Experiment gives ScAl (Pm-3m) a = 3.388 Å.
Task: estimate the RPBE result for CsCl-type ScAl.
Answer: cell length a 3.4108 angstrom